{"formula": "monoclinic ordered Zr0.25Ti0.75Se3", "sg": "Cm", "xc": "PBEsol+DMFT", "calculated energy band gap [eV]": 0.22}
{"formula": "blossite (copper(II) pyrovanadate)", "experimental value": "band gap 2.13 eV (powder, diffuse reflectance)", "xc": "PBEsol+DMFT", "remark": "not the ground state", "calculated energy band gap [eV]": 2.35}
{"formula": "triclinic In6CP2", "sg": "P-1", "xc": "r²SCAN", "calculated energy band gap [eV]": 0.00}
{"formula": "YSc5Ni2Zn4", "sg": "C2/m", "xc": "HSE", "calculated energy band gap [eV]": 0.00}